compound, space group, system, functional, result, experiment
Ca4NiO6, R-3c, -, PBEsol, "theoretical direct gap E_g,dir 1.220 eV", -
Cu1 F6 K1, R-3, -, PBEsol+U, "theoretical direct gap E_g,dir 0.860 eV", -
C4H10N4Se2, P2_1/c, -, vdW-DF-cx, "theoretical direct gap E_g,dir 2.584 eV", -
S1 Sc4 Se3 Te2, R3m, -, TASK, "theoretical direct gap E_g,dir 1.779 eV", -
B1 Ga1 P2, P3m1, -0.8% equibiaxial strain in (11-20), GW (G₀W₀@r2SCAN), "theoretical direct gap E_g,dir 1.282 eV", -
selenium(IV) oxide (SeO2), Pmc2_1, at a pressure of 1 GPa, HSE06+D3, "theoretical direct gap E_g,dir 5.591 eV", -
Mo1 S1 Se1, Cm, -, BEEF-vdW, "theoretical direct gap E_g,dir 1.411 eV", -
Mg4 Se1 Te4 Zn1, I-4m2, -, AM05, "theoretical direct gap E_g,dir 2.044 eV", -
CsPbI3, Cmcm, "+1.6% biaxial strain in the (001) plane, other dimensions held", B3LYP, "theoretical direct gap E_g,dir 3.547 eV; median photon energy of the optical transitions 5.924 eV", -
bismuth orthotantalate (BiTaO4), P-4m2, -, mBJ, "theoretical direct gap E_g,dir 2.357 eV", "BiTaO4 (P-1): band gap 3.06 eV (powder, UV-vis diffuse reflectance)"
MgCdZn2O4, R3m, +2% biaxial strain in the (11-20) plane, r²SCAN, "theoretical direct gap E_g,dir 0.697 eV", -
Cd1 Mg4 S6 Zn1, P2/m, -, PBEsol, "theoretical direct gap E_g,dir 1.651 eV", -
Ca3 Hf1 O7 Ti1, I4mm, -, HSE06, "theoretical direct gap E_g,dir 3.664 eV; harmonic average of the effective mass of holes over crystal directions 1.315 m_0", -
Br1 I2 Nb1 O1, C2/m, -, r2SCAN+D3(BJ), "theoretical direct gap E_g,dir 0.905 eV", -
Al4 As6 Bi1 Ga4 Sb1, Pm, -, HSEsol, "theoretical direct gap E_g,dir 0.190 eV", -
Ga3Al2P4As, R3m, on the lattice of In3Al2P4As, AM05, "theoretical direct gap E_g,dir 0.626 eV", -
Li5HCl4, I4/mmm, -, PBE0, "theoretical direct gap E_g,dir 6.569 eV", -
Cu2 Hf1 S1 Se2, C2/m, -2.4% uniaxial strain parallel to [010], PBEsol, "theoretical direct gap E_g,dir 0.463 eV", -
carbon oxysulfide (COS), R3m, -, GW (G₀W₀@HSE06), "theoretical direct gap E_g,dir 9.337 eV", -
stibnite antimony(III) sulfide, Pnma, -0.75% equibiaxial strain in (100), rev-vdW-DF2, "theoretical direct gap E_g,dir 1.198 eV", "unstrained Sb2S3 (Pnma): smallest direct gap 1.72 eV (single crystal, direct, optical absorption)"
Ca4Zr3O10, I4/mmm, -, LDA, "theoretical direct gap E_g,dir 3.328 eV", -
Cd4 S5 Zn1, I-4m2, -2.4% equibiaxial strain in (001), BEEF-vdW, "theoretical direct gap E_g,dir 1.165 eV", -
Ba3 S1 Se2, P-3m1, +1% equibiaxial strain in (11-20), GW (G₀W₀@r2SCAN), "theoretical direct gap E_g,dir 3.649 eV", -
tricalcium tungstate (Ca3WO6), P2_1/c, -1.2% uniaxial strain parallel to [100], HSE06, "theoretical direct gap E_g,dir 4.888 eV; median photon energy of the optical transitions 9.682 eV", -